ordered Sc0.5Al0.5N [P3m1] (under biaxial strain of +0.8% in the (0001) plane) was studied in PW91, where its V/N equals 12.7 Å^3/atom.
fluorite titanium(IV) oxide [Fm-3m] was studied in PBEsol, where its V/N equals 9.1 Å^3/atom. Experimentally, TiO2 (P42/mnm) has a volume of 10.41 Å³/atom (diffraction).
Within r²SCAN, rock-salt tin monoarsenide [Fm-3m] (P = 4.5 GPa) is found to have a V/N of 22.5 Å^3/atom.
Within Stillinger-Weber (force field), cubic cadmium(II) telluride (+0.8% uniaxial deformation along [110]) is found to have a V/N of 34.6 Å^3/atom. Experiment gives unstrained CdTe (F-43m) a volume of 34.01 Å³/atom (diffraction).
Within PET-OMAD-S+D3(BJ) (machine-learned potential), BeTe (beryllium telluride) [F-43m] (P = 2 GPa) is found to have a V/N of 20.7 Å^3/atom.
tetragonal platinous sulfide (under biaxial strain of -1% in the (001) plane) was studied in GFN1-xTB (tight binding) (remark: doubtful: it relaxed to a cell whose proportions differ from the given one's by over 8%), where its V/N equals 18.5 Å^3/atom. Experiment gives unstrained PtS (P42/mmc) a volume of 18.36 Å³/atom (diffraction).
TiTaN2 [P-3m1] was studied in r²SCAN, where its V/N equals 10.3 Å^3/atom.
Within PET-OMAD-S (machine-learned potential), B4C3 [R-3m] is found to have a V/N of 6.3 Å^3/atom.
Within r²SCAN, TiSiC2 [R3m] (+0.75% biaxial strain in the (0001) plane) is found to have a V/N of 11.9 Å^3/atom.
rock-salt lanthanum monosulphide (under biaxial strain of +1% in the (001) plane) was studied in PET-OMAD-S (machine-learned potential), where its V/N equals 25.0 Å^3/atom. Experiment gives unstrained LaS (Fm-3m) a volume of 24.24 Å³/atom (diffraction).
LaPbTe2 [P4/mmm] was studied in rev-vdW-DF2, where its V/N equals 35.3 Å^3/atom.
Ti2CN [P4/mmm] (SL with (m, n) = (1, 1)) was studied in PBEsol, where its V/N equals 9.6 Å^3/atom.